Calculated properties

zinc-blende Sn<sub>0.5</sub>Ge<sub>0.5</sub>
functional: SevenNet-l3i5 (machine-learned potential)
E − E(P2): -141.1 meV atom⁻¹

Na<sub>2</sub>PtO<sub>2</sub> (space group Immm), (001) in-plane biaxial strain of +2.4%
functional: GGA-PBEsol
electron effective mass: 0.91 m0

edgarbaileyite (Hg<sub>6</sub>Si<sub>2</sub>O<sub>7</sub>), [010] axis strained uniaxially by -0.5%
functional: GGA-PBE
electron effective mass: 0.48 m0

ScGaAl<sub>2</sub>N<sub>4</sub> (space group P-42m), +1.6% (001) biaxial strain, out-of-plane dimension fixed
functional: LDA
theoretical minimum direct band gap: 3.165 eV

Cu<sub>2</sub>InAlO<sub>4</sub> (space group P-3m1)
functional: SevenNet-0 (machine-learned potential)
VRH shear modulus G: 37.47 GPa
VRH Young's modulus: 103.1 GPa
elastic stiffness constant C<sub>11</sub>: 164.8 GPa
elastic stiffness constant C<sub>12</sub>: 84.63 GPa
elastic stiffness constant C<sub>13</sub>: 107.2 GPa
elastic stiffness constant C<sub>33</sub>: 451.1 GPa

HgMn<sub>3</sub>Te<sub>4</sub> (space group P-3m1)
functional: LDA
average DOS within approximately ±0.2 eV of the Fermi level: 0.695 states/eV per atom
spin polarisation of the electronic states near the Fermi level: -7.29 %
largest single-site spin moment (m<sub>max</sub>): 3.476 Bohr magnetons

Al<sub>4</sub>P<sub>2</sub>AsSb (space group Pmm2), (010) in-plane biaxial strain of -2%
functional: GGA-PBEsol
E<sub>strained</sub> − E<sub>unstrained</sub>: 8.765 meV atom⁻¹
avg. in-plane stress (+ = tension): -3.010 GPa

Ta4B3 (space group R3m), on the lattice of Ta4C3
functional: GGA-PBE
average DOS within approximately ±0.2 eV of the Fermi level: 0.434 states/eV per atom

ordered In<sub>0.5</sub>Ga<sub>0.5</sub>Sb (space group P3m1)
functional: SevenNet-l3i5 (machine-learned potential)
lowest zone-center optical phonon frequency (negative if imaginary): 35.51 cm^-1

Li<sub>3</sub>Fe<sub>4</sub>NiO<sub>8</sub> (space group C2/m)
functional: PBE+U
largest single-site spin moment (m<sub>max</sub>): 4.270 Bohr magnetons

orthorhombic Ni<sub>3</sub>Sn<sub>2</sub>
functional: GGA-PBEsol
unit-cell parameter a: 7.060 Å
lattice constant b: 5.147 Å
lattice constant c: 8.069 Å
mass density: 9.367 g/cm^3
average distance from each atom to its closest neighbor: 2.510 Å
shortest Ni–neighbor distance in the first coordination shell: 2.472 Å
measured: a = 7.121, b = 5.193, c = 8.145 Å (powder XRD, on the paper's own axes)

Li<sub>2</sub>CuTlAs<sub>2</sub> (space group R3m), under 10 GPa pressure
functional: vdW-DF-cx
average DOS within approximately ±0.2 eV of the Fermi level: 0.105 states/eV per atom

GaN (space group P6<sub>3</sub>/mmc)
functional: GFN1-xTB (tight binding)
cell volume per atom: 11.3 Å^3/atom
measured: GaN (P63mc): volume 11.52 Å³/atom (diffraction)

PbNiCl<sub>4</sub> (space group C2/m)
functional: rev-vdW-DF2
remark: doubtful
hole effective mass (harmonic mean over directions): 3.217 m0

Ca<sub>3</sub>Ag<sub>3</sub>PSb<sub>2</sub> (space group P-6), same cell size and shape as Ca<sub>3</sub>Ag<sub>3</sub>PAs<sub>2</sub>
functional: PET-OMat-S (machine-learned potential)
elastic stiffness constant C<sub>44</sub>: 49.80 GPa
Poisson's ratio (Hill): 0.300
longitudinal wave speed c<sub>L</sub> in a polycrystal: 4.701 km/s
polycrystalline transverse sound velocity: 2.511 km/s
Debye temperature derived from elastic moduli: 301.1 K

AuBr (space group P4<sub>2</sub>/ncm)
functional: PBE+D3(BJ)
theoretical VBM–CBM gap: 1.48 eV

KNi<sub>2</sub>In<sub>9</sub> (space group P6/mmm)
functional: GGA-PBE
average DOS within approximately ±0.4 eV of the Fermi level: 0.340 states/eV per atom

SnSSe (space group P2/m), under uniaxial strain of +3% in the [001] direction, other dimensions fixed
functional: B3LYP
theoretical minimum direct band gap: 1.963 eV

Ta<sub>2</sub>NbC<sub>3</sub> (space group P-3m1)
functional: GGA-PBEsol
average DOS within approximately ±0.2 eV of the Fermi level: 0.319 states/eV per atom
VRH shear modulus G: 227.9 GPa
VRH Young's modulus: 557.6 GPa
elastic stiffness constant C<sub>11</sub>: 627.7 GPa
elastic stiffness constant C<sub>12</sub>: 168.8 GPa
elastic stiffness constant C<sub>13</sub>: 213.2 GPa

YPt2Si2 (space group P4/nmm)
functional: GGA-PBE
average DOS within approximately ±0.2 eV of the Fermi level: 0.494 states/eV per atom

La<sub>2</sub>YAl<sub>3</sub>O<sub>9</sub> (space group Cmmm), (001) in-plane biaxial strain of +1.2%
functional: GGA-PBE
maximum first-shell bond length around lanthanum: 2.785 Å
relative change in the (001) interplanar spacing: -0.848 %

TiRuO<sub>4</sub> (space group P2<sub>1</sub>/c), +2.25% [001]/[010] shear strain
functional: MACE-MPA-0 (machine-learned potential)
E<sub>strained</sub> − E<sub>unstrained</sub>: 1.579 meV atom⁻¹
shear stress τ: 2.243 GPa

L12-ordered CoNi<sub>3</sub>
functional: GGA-PBEsol
average DOS within approximately ±0.2 eV of the Fermi level: 1.521 states/eV per atom
⟨v<sub>F</sub>⟩: 2.186 10⁵ m/s
spin polarisation of the electronic states near the Fermi level: -79.36 %
largest single-site spin moment (m<sub>max</sub>): 1.668 Bohr magnetons
E − E(Cmmm): 5.99 meV atom⁻¹
measured: CoNi3 (alloy, Fm-3m): ordered moment 1.9 μB (for Co, neutron diffuse scattering)

RhPtNi<sub>3</sub>Al<sub>10</sub> (space group Pm)
functional: MACE-MPA-0 (machine-learned potential)
remark: without LO-TO splitting
ω<sub>max</sub>(Γ): 382 cm^-1

FeNi2 (space group Cmmm), +0.75% biaxial strain in the (100) plane
functional: GGA-PBE
average DOS within approximately ±0.2 eV of the Fermi level: 0.831 states/eV per atom
spin polarisation of the electronic states near the Fermi level: -62.13 %
largest single-site spin moment (m<sub>max</sub>): 2.764 Bohr magnetons
E<sub>strained</sub> − E<sub>unstrained</sub>: 0.759 meV atom⁻¹
avg. in-plane stress (+ = tension): 1.639 GPa

BaHfS<sub>2</sub> (space group R3m)
functional: MACE-MPA-0 (machine-learned potential)
remark: without LO-TO splitting
ω<sub>max</sub>(Γ): 325 cm^-1

In<sub>5</sub>Sn (space group R32), (0001) in-plane biaxial strain of -1%
functional: PBE+SOC
avg. in-plane stress (+ = tension): -0.304 GPa

Ti<sub>2</sub>NbCu<sub>3</sub> (space group P3m1), under 15 GPa pressure
functional: GGA-PBEsol
unit-cell parameter a: 2.609 Å
lattice constant c: 13.17 Å
mass density: 8.110 g/cm^3
average distance from each atom to its closest neighbor: 2.560 Å
mean Nb-site bond distance (CN = 12): 2.711 Å

Al4B4N4As3P (space group P-6m2), +1.5% biaxial strain in the (0001) plane
functional: r2SCAN+D3(BJ)-ATM
cell volume per atom: 16.0 Å^3/atom

CuPbBi<sub>2</sub> (space group P4/mmm)
functional: GGA-PBEsol
heat of formation: 0.14 eV per atom

Mg2CdZnO4 (space group P3m1), P3m1 order with 30% unlike pairs
functional: MACE-MPA-0 (machine-learned potential)
heat of formation: -2.03 eV per atom

γ-In<sub>2</sub>S<sub>3</sub> (space group P-3m1)
functional: PBE+D3(BJ)
unit-cell parameter a: 3.808 Å
lattice constant c: 8.955 Å
mass density: 4.812 g/cm^3
average distance from each atom to its closest neighbor: 2.581 Å
shortest S–neighbor distance in the first coordination shell: 2.520 Å
maximum first-shell bond length around sulfur: 2.828 Å
measured: a = 3.8, c = 9.04 Å (P-3m1), density 4.75 g/cm³ (γ, layered, stabilised with As)